Computed values

We ran r²SCAN on SrPbTi₂O₆ [Pmm2, No. 25] (remark: doubtful: two programs disagree under PBEsol) and found that its unit-cell edge length c is 4.068 Å.
When BeZnO₂ [I4̄2d, No. 122] (+1.5% (100) biaxial strain) is calculated with r²SCAN, the unit-cell edge length c is 8.051 Å, the calculated density is 4.834 g/cm³, the average nearest-neighbor distance ⟨dNN⟩ is 1.746 Å, the shortest Be nearest-neighbour distance is 1.666 Å, the first-shell Be bond distance (max.) is 1.675 Å and the lattice strain perpendicular to the (100) planes is -1.602 %.
Measurements on unstrained MgTe (wurtzite, P63mc) find a density of 3.85 g/cm³. When NiAs-type magnesium telluride (+1.5% (112̄0) biaxial strain) is calculated with r²SCAN, the unit-cell edge length c is 6.968 Å, the calculated density is 4.700 g/cm³, the average nearest-neighbor distance ⟨dNN⟩ is 2.982 Å, the shortest Te nearest-neighbour distance is 2.982 Å, the first-shell Te bond distance (max.) is 3.019 Å and the lattice strain perpendicular to the (112̄0) planes is -1.047 %.
When LaBi₂O₄Br [P4/mmm, No. 123] (under uniaxial strain of +1.6% in the [100] direction) is calculated with r²SCAN, the unit-cell edge length c is 9.371 Å, the calculated density is 7.791 g/cm³, the average nearest-neighbor distance ⟨dNN⟩ is 2.443 Å, the shortest Bi nearest-neighbour distance is 2.245 Å, the first-shell Bi bond distance (max.) is 2.269 Å and the mean transverse strain ε_trans is -0.513 %.
Experimentally, unstrained Y6WO12 (Fm-3m) has a density of 6000 kg/m³. Experimentally, unstrained Y6WO12 (R-3) has a = 9.751, c = 9.309 Å (diffraction). When Y₆WO₁₂ [R3̄, No. 148] (+1.5% (112̄0) biaxial strain) is calculated with r²SCAN, the unit-cell edge length c is 9.464 Å, the calculated density is 5.788 g/cm³, the average nearest-neighbor distance ⟨dNN⟩ is 2.099 Å, the shortest O nearest-neighbour distance is 1.929 Å, the first-shell O bond distance (max.) is 2.313 Å and the lattice strain perpendicular to the (112̄0) planes is -1.290 %.
When Cs₂ZrBr₅I [I4mm, No. 107] (-1.6% (100) biaxial strain) is calculated with r²SCAN, the unit-cell edge length c is 10.97 Å, the calculated density is 4.296 g/cm³, the average nearest-neighbor distance ⟨dNN⟩ is 2.940 Å, the shortest I nearest-neighbour distance is 2.885 Å, the first-shell I bond distance (max.) is 2.885 Å and the lattice strain perpendicular to the (100) planes is 1.234 %.
We ran r²SCAN on Cd₅S₂Se₂Te [R3m, No. 160] (remark: doubtful: two programs disagree under PBEsol) and found that its unit-cell edge length c is 49.47 Å.
Experiment gives unstrained PbF4 (SnF4 type, I4/mmm) a = 4.247, c = 8.03 Å. We ran rev-vdW-DF2 on lead tetrafluoride [I4/mmm, No. 139] (+0.5% (001) biaxial strain) (remark: doubtful) and found that its unit-cell edge length c is 7.996 Å.
As measured, unstrained Al2CO (wurtzite, P63mc) has a density of 3.09 g/cm³ (X-ray density). When Al2CO [I-42d] (+1% uniaxial strain along [100]) is calculated with r²SCAN, the unit-cell edge length c is 9.158 Å, the calculated density is 3.047 g/cm³, the average nearest-neighbor distance ⟨dNN⟩ is 1.922 Å, the shortest Al nearest-neighbour distance is 1.909 Å, the first-shell Al bond distance (max.) is 1.967 Å and the mean transverse strain ε_trans is -0.385 %.
Experimentally, unstrained PbTiO3 (tetragonal perovskite type, P4mm) has a = 3.896, c = 4.136 Å. When tetragonal lead titanate (under uniaxial strain of -3.6% in the [100] direction) is calculated with r²SCAN (remark: doubtful: two programs disagree under PBEsol), the unit-cell edge length c is 4.623 Å.
When GeO2 (phase not stated) is measured, the density is 4.25 g/cm³. When germanium dioxide [I4̄2d, No. 122] is calculated with r²SCAN, the unit-cell edge length c is 7.521 Å, the calculated density is 3.617 g/cm³, the average nearest-neighbor distance ⟨dNN⟩ is 1.745 Å and the average distance from Ge to its 4 nearest neighbors is 1.745 Å.
When Ga₄CO₄ [I4̄, No. 82] (under uniaxial strain of +0.5% in the [110] direction) is calculated with r²SCAN, the unit-cell edge length c is 4.634 Å, the calculated density is 5.063 g/cm³, the average nearest-neighbor distance ⟨dNN⟩ is 1.884 Å, the shortest O nearest-neighbour distance is 1.878 Å, the first-shell O bond distance (max.) is 1.921 Å and the mean transverse strain ε_trans is -0.150 %.
When SnSiO₄ [I4̄, No. 82] (P = 2.5 GPa) is calculated with r²SCAN (remark: doubtful), the unit-cell edge length c is 7.729 Å.
When Si₃C₂Ge [I4̄m2, No. 119] (-3% (100) biaxial strain) is calculated with r²SCAN, the unit-cell edge length c is 14.24 Å, the calculated density is 3.922 g/cm³, the average nearest-neighbor distance ⟨dNN⟩ is 1.965 Å, the shortest Ge nearest-neighbour distance is 2.259 Å, the first-shell Ge bond distance (max.) is 2.275 Å and the lattice strain perpendicular to the (100) planes is 2.793 %.
When AlInWO₆ [P312, No. 149] (-2% (101̄0) biaxial strain) is calculated with r²SCAN, the unit-cell edge length c is 4.276 Å, the calculated density is 7.588 g/cm³, the average nearest-neighbor distance ⟨dNN⟩ is 1.926 Å, the shortest O nearest-neighbour distance is 1.890 Å, the first-shell O bond distance (max.) is 2.135 Å and the lattice strain perpendicular to the (101̄0) planes is 1.648 %.
We ran r²SCAN on Pd₇In [I4/mmm, No. 139] (under uniaxial strain of +3% in the [100] direction) and found that its unit-cell edge length c is 15.74 Å, its calculated density is 11.53 g/cm³, its average nearest-neighbor distance ⟨dNN⟩ is 2.755 Å, its shortest Pd nearest-neighbour distance is 2.744 Å, its first-shell Pd bond distance (max.) is 2.840 Å and its mean transverse strain ε_trans is -1.261 %.
As measured, unstrained CuAsS (lautite, Pna21) has a density of 4.9 g/cm³ (measured). We ran r²SCAN on CuAsS [P3̄m1, No. 164] (-2.4% (101̄0) biaxial strain) and found that its unit-cell edge length c is 9.200 Å, its calculated density is 5.022 g/cm³, its average nearest-neighbor distance ⟨dNN⟩ is 2.239 Å, its shortest S nearest-neighbour distance is 2.147 Å, its first-shell S bond distance (max.) is 2.255 Å and its lattice strain perpendicular to the (101̄0) planes is 2.700 %.
Experiment gives PdF4 (Fdd2) a = 9.24, b = 9.339, c = 5.828 Å (diffraction, on the paper's own axes). We ran r²SCAN on palladium tetrafluoride [Fdd2, No. 43] (remark: doubtful: two programs disagree under PBEsol) and found that its unit-cell edge length c is 5.794 Å.
As measured, unstrained TeO2 (paratellurite, P41212) has a density of 6 g/cm³ (293 K). As measured, unstrained TeO2 (paratellurite, tetragonal, P41212) has a = 4.81, c = 7.613 Å. We ran r²SCAN on alpha-TeO2 [P41212] (+2.4% uniaxial strain along [100]) and found that its unit-cell edge length c is 7.703 Å, its calculated density is 5.855 g/cm³, its average nearest-neighbor distance ⟨dNN⟩ is 1.884 Å, its shortest O nearest-neighbour distance is 1.883 Å, its first-shell O bond distance (max.) is 2.130 Å and its mean transverse strain ε_trans is -1.105 %.
We ran r²SCAN on Sc₃AuIn₂ [P4/mmm, No. 123] (remark: doubtful: two programs disagree under PBEsol) and found that its unit-cell edge length c is 11.62 Å.
When RbNaZnF6 [P312] is calculated with r²SCAN (remark: doubtful: two programs disagree under PBEsol), the unit-cell edge length c is 5.747 Å.
Experiment gives unstrained AgAlS2 (chalcopyrite, I-42d) a density of 3.94 g/cm³. Experiment gives unstrained AgAlS2 (P3m1) a = 3.5, c = 6.84 Å (diffraction). We ran HSE on silver aluminum sulfide [P3m1, No. 156] (+1% (101̄0) biaxial strain) and found that its unit-cell edge length c is 6.926 Å, its calculated density is 4.434 g/cm³, its average nearest-neighbor distance ⟨dNN⟩ is 2.411 Å, its shortest S nearest-neighbour distance is 2.375 Å, its first-shell S bond distance (max.) is 2.797 Å and its lattice strain perpendicular to the (101̄0) planes is -0.697 %.
In the lab, unstrained NbN (WC type, P-6m2) shows a = 2.95, c = 2.772 Å (N-deficient, NbN0.80-NbN0.90). In the lab, unstrained NbN (fcc, Fm-3m) shows a density of 8.4 g/cm³ (298 K). When WC-type niobium nitride [P6̄m2, No. 187] (-3% (101̄0) biaxial strain) is calculated with GGA-PBEsol, the unit-cell edge length c is 2.771 Å, the calculated density is 8.690 g/cm³, the average nearest-neighbor distance ⟨dNN⟩ is 2.173 Å, the shortest Nb nearest-neighbour distance is 2.173 Å, the first-shell Nb bond distance (max.) is 2.200 Å and the lattice strain perpendicular to the (101̄0) planes is 1.886 %.
When Sr2RuGa [R3m] (+1.5% biaxial strain in the (0001) plane) is calculated with r²SCAN (remark: doubtful), the unit-cell edge length c is 24.82 Å.
We ran HSE on YSc₃In₂N₆ [P3m1, No. 156] (+3% (101̄0) biaxial strain) and found that its unit-cell edge length c is 16.35 Å, its calculated density is 5.828 g/cm³, its average nearest-neighbor distance ⟨dNN⟩ is 2.274 Å, its shortest Y nearest-neighbour distance is 2.359 Å, its first-shell Y bond distance (max.) is 2.413 Å and its lattice strain perpendicular to the (101̄0) planes is -1.545 %.
When GeSi₃ [P4̄m2, No. 115] (under uniaxial strain of +1.6% in the [100] direction) is calculated with r²SCAN, the unit-cell edge length c is 10.91 Å, the calculated density is 3.118 g/cm³, the average nearest-neighbor distance ⟨dNN⟩ is 2.376 Å, the shortest Si nearest-neighbour distance is 2.362 Å, the first-shell Si bond distance (max.) is 2.409 Å and the mean transverse strain ε_trans is -0.311 %.
We ran r²SCAN on Sc3S4 [I4/mmm] (+0.8% biaxial strain in the (100) plane) and found that its unit-cell edge length c is 10.35 Å, its calculated density is 3.125 g/cm³, its average nearest-neighbor distance ⟨dNN⟩ is 2.576 Å, its shortest S nearest-neighbour distance is 2.565 Å, its first-shell S bond distance (max.) is 2.613 Å and its lattice strain perpendicular to the (100) planes is -0.241 %.
Experiment gives Se (P3121) a = 4.36, c = 4.95 Å (gray, 298 K) and a density of 4.82 g/cm³ (298 K). We ran r2SCAN+D3(BJ) on trigonal selenium and found that its unit-cell edge length c is 5.021 Å, its calculated density is 4.854 g/cm³, its average nearest-neighbor distance ⟨dNN⟩ is 2.383 Å, its shortest Se nearest-neighbour distance is 2.383 Å and its first-shell Se bond distance (max.) is 2.383 Å.
When ScPt₂Zn [I4/mmm, No. 139] (under uniaxial strain of -2.25% in the [100] direction) is calculated with r²SCAN, the unit-cell edge length c is 7.479 Å, the calculated density is 13.36 g/cm³, the average nearest-neighbor distance ⟨dNN⟩ is 2.736 Å, the shortest Zn nearest-neighbour distance is 2.730 Å, the first-shell Zn bond distance (max.) is 2.885 Å and the mean transverse strain ε_trans is 0.897 %.
When Ga₂AlBP₄ [P3m1, No. 156] (+3% (101̄0) biaxial strain) is calculated with HSE, the unit-cell edge length c is 12.72 Å, the calculated density is 3.288 g/cm³, the average nearest-neighbor distance ⟨dNN⟩ is 2.230 Å, the shortest B nearest-neighbour distance is 2.023 Å, the first-shell B bond distance (max.) is 2.278 Å and the lattice strain perpendicular to the (101̄0) planes is -1.521 %.
We ran r2SCAN+D3(BJ) on C₆N₆O₃ [P6₃/m, No. 176] and found that its unit-cell edge length c is 5.388 Å, its calculated density is 1.753 g/cm³, its average nearest-neighbor distance ⟨dNN⟩ is 1.200 Å, its shortest O nearest-neighbour distance is 1.226 Å and its first-shell O bond distance (max.) is 1.226 Å.
In experiments on Li2SiS3 (Cmc21), a = 11.664, b = 6.735, c = 5.926 Å (300 K, powder X-ray diffraction, on the paper's own axes). In experiments on Li2SiS3 (equilibrium orthorhombic, Cmc21) at ambient pressure, the density is 1.97 g/cm³ (calculated from lattice parameters). We ran r²SCAN on Li₂SiS₃ [Cmc2₁, No. 36] (P = 8 GPa) and found that its unit-cell edge length c is 5.734 Å, its calculated density is 2.261 g/cm³, its average nearest-neighbor distance ⟨dNN⟩ is 2.139 Å, its first-shell Li bond distance (max.) is 2.335 Å and its (V − V0)/V0 is -13.58 %.